DFT results

When CuAu3 in #221 is calculated with LDA, the volume per atom is 15.3 Å3/atom. As measured, it has a volume of 15.76 Å³/atom (diffraction). When ordered GaP0.25As0.5Sb0.25 in #160 is calculated with GFN1-xTB (tight binding), the volume per atom is 24.8 Å3/atom. When C49-titanium disilicide (uniaxial strain ε = +2% along [010]) is calculated with MACE-MPA-0 (machine-learned potential), the volume per atom is 14.5 Å3/atom. Measurements on unstrained TiSi2 (Fddd) find a volume of 14.14 Å³/atom (diffraction). When WPtS4 in #187 ((0001) biaxial strain, ε = +1%) is calculated with GFN1-xTB (tight binding), the volume per atom is 16.9 Å3/atom.